Formula & Symmetry & Case & measured & Functional & Remark & Result \\
\hline
Ge$_{4}$SnS$_{3}$Te$_{2}$ & I4mm, no. 107 & - & - & PET-OMat-S (machine-learned potential) & - & energy of formation -0.13 eV per atom \\
Al$_{4}$P$_{3}$As & P$\bar{4}$m2, no. 115 & (001)-plane biaxial strain: +2.25% & - & GFN1-xTB (tight binding) & - & energy relative to the unstrained cell 6.181 meV/atom; mean in-plane stress, positive in tension 1.997 GPa \\
BN & Fmm2 & -1.2% uniaxial strain along [100] & - & LDA & - & mean electron mass 0.46 electron masses \\
β-GaS & P63/mmc & +1.6% biaxial strain in the (0001) plane & unstrained GaS (P63/mmc): volume 21.57 Å³/atom (diffraction) & PBE+D3(BJ) & - & volume 22.0 Å³ per atom \\
SrSbSe$_{2}$F & P4/nmm, no. 129 & (001)-plane biaxial strain: -1.2% & - & revPBE+D3(BJ) & - & energy relative to the unstrained cell 2.629 meV/atom; mean in-plane stress, positive in tension -1.517 GPa \\
β-SnSe & Cmcm & - & - & rev-vdW-DF2 & doubtful: the gap is so narrow that the bands may be inverted & mean electron mass 0.19 electron masses \\
PdNi & P$\bar{6}$m2, no. 187 & - & - & MACE-MPA-0 (machine-learned potential) & - & lowest optical phonon at the zone centre (negative if imaginary) 110.7 cm⁻¹ \\
zirconium nitride chloride (ZrNCl) & - & two-dimensional crystal, uniaxial strain of +1.5% in the sheet plane, transverse to the shortest primitive vector & - & r2SCAN & - & calculated smallest direct gap 2.420 eV \\
Ni$_{2}$FePt & R3m, no. 160 & - & - & PET-OMat-S (machine-learned potential) & - & volume 12.6 Å³ per atom \\
L12 Pd3Au & Pm-3m & - & - & MACE-MPA-0 (machine-learned potential) & - & lowest optical phonon at the zone centre (negative if imaginary) 114.6 cm⁻¹ \\
LiCs$_{2}$SbI$_{6}$ & Fm$\bar{3}$m, no. 225 & (001)-plane biaxial strain: -0.75% & - & PBEsol & doubtful & hole mass (harmonic mean over directions) 0.835 m_e \\
layered perovskite distrontium ruthenate & - & shear strain of +2.25% between the [100] and [001] directions & - & PBE & - & mean distance to the nearest neighbour 2.132 Å; shortest distance from Ru to its first shell of neighbours 1.942 Å; longest distance from Ru to its first shell of neighbours 2.096 Å \\